{"formula": "Ta2SbSe2", "sg": "P2_1/m, No. 11", "xc": "r²SCAN+D3", "magnetic moment [μ_B/atom]": 0.0}
{"formula": "K2PdSi5S12", "sg": "I4/mcm", "xc": "r2SCAN", "magnetic moment [μ_B/atom]": 0.0}
{"formula": "Ag3ScSb2S6", "sg": "R-3, No. 148", "case": "(10-14) face", "xc": "r2SCAN", "surface energy per unit area [J m⁻²]": 0.4}
{"formula": "ordered Sr0.5Ca0.5O2", "sg": "P2_1/c, No. 14", "xc": "HSEsol", "formation energy per atom [eV per atom]": -2.0}
{"formula": "Tl2S", "sg": "P6_3/mmc, No. 194", "xc": "HSE06+D3", "atomic volume [Å^3/atom]": 29, "measured": "Tl2S (R3): volume 28.91 Å³/atom (diffraction)"}
{"formula": "CsLa2PS2", "sg": "R-3m, No. 166", "xc": "r²SCAN+rVV10", "atomic volume [Å^3/atom]": 31}
{"formula": "ordered Hg0.5Cd0.5Te", "sg": "P4_2/m, No. 84", "xc": "r²SCAN+rVV10", "bulk modulus [GPa]": 12}
{"formula": "NbAs2", "sg": "C2/m, No. 12", "xc": "r2SCAN", "formation energy per atom [eV per atom]": -0.6}
{"formula": "Cu3FeS4", "sg": "I-42m, No. 121", "xc": "r²SCAN+rVV10", "D_calc [g/cc]": 4.47, "formation energy ΔE_cp relative to the most competing phases [meV atom⁻¹]": 6, "E_coh per atom [eV per atom]": 4.11, "density of states at the Fermi level [per eV per atom]": 0.46, "measured": "Cu3FeS4 (idaite): density 4.2 g/cm³ (specific gravity)"}
{"formula": "orthorhombic PtSi", "sg": "Pnma", "xc": "r2SCAN", "D_calc [g/cc]": 12.29, "formation energy ΔE_cp relative to the most competing phases [meV atom⁻¹]": -32, "E_coh per atom [eV per atom]": 5.86, "density of states at the Fermi level [per eV per atom]": 0.22, "measured": "density 12.4 g/cm³ (300 K)"}
{"formula": "Cu2SiSe3", "sg": "Imm2, No. 44", "xc": "r2SCAN", "formation energy per atom [eV per atom]": -0.3}
{"formula": "cubic Sc2O3", "sg": "Ia-3, No. 206", "xc": "r²SCAN+rVV10", "D_calc [g/cc]": 3.88, "formation energy ΔE_cp relative to the most competing phases [meV atom⁻¹]": -886, "E_coh per atom [eV per atom]": 7.31, "measured": "density 3.864 g/cm³ (powder, given as specific gravity), cohesive energy 7.07 eV per atom (heats of formation)"}
{"formula": "AuGaAl", "sg": "F-43m", "xc": "r2SCAN", "shear modulus [GPa]": 28, "Young's modulus (Y) [GPa]": 78}
{"formula": "LiZn5Ti12O30", "sg": "Cm", "xc": "r2SCAN", "D_calc [g/cc]": 4.20, "formation energy ΔE_cp relative to the most competing phases [meV atom⁻¹]": 56, "density of states at the Fermi level [per eV per atom]": 0.18}
{"formula": "Lu2Ti6O15", "sg": "Cmmm, No. 65", "xc": "HSE06", "magnetic moment [μ_B/atom]": 0.0}
{"formula": "TiTa3S6", "sg": "Pmma", "case": "(310) surface", "xc": "r²SCAN+rVV10", "remark": "perhaps lowered by a distortion", "surface energy per unit area [J m⁻²]": 1.4}
{"formula": "Ba4Zn4Ge19", "sg": "I-43m, No. 217", "case": "(100) face", "xc": "r2SCAN", "surface energy per unit area [J m⁻²]": 0.8}
{"formula": "C14 MgCo2", "sg": "P6_3/mmc, No. 194", "xc": "r2SCAN", "shear modulus [GPa]": 56, "Young's modulus (Y) [GPa]": 146}
{"formula": "YBiMgSiO6", "sg": "Pc, No. 7", "xc": "HSE06", "computed direct gap E_g^dir [eV]": 4.52, "computed band gap with SOC [eV]": 3.40}
{"formula": "Y2MnOs3", "sg": "P6_3/mmc, No. 194", "case": "neutral Y vacancy", "xc": "r2SCAN", "change in total supercell magnetisation on introducing a vacancy [μB]": 0.07}
{"formula": "Bi7Se11", "sg": "P-3m1, No. 164", "xc": "r²SCAN+rVV10", "bulk modulus [GPa]": 34}
{"formula": "CuAl3P2Se2", "sg": "Pmc2_1, No. 26", "xc": "HSE06", "formation energy per atom [eV per atom]": -0.8}
{"formula": "Cs3NaW2S8", "sg": "P-3m1, No. 164", "case": "(0001) face, against: water", "xc": "band alignment (HSE06, as a correction to r²SCAN+rVV10)", "HSE06 driving force for photocatalytic H₂ evolution at pH 7 [eV]": 0.87, "band-edge overpotential for oxygen evolution χ(O₂) at pH 7 (HSE06) [eV]": 0.80, "HSE06 limiting driving force for water splitting at pH 7 on the most stable surface [eV]": 0.80}
{"formula": "RhTaO4", "sg": "P2/c", "xc": "HSEsol", "atomic volume [Å^3/atom]": 11}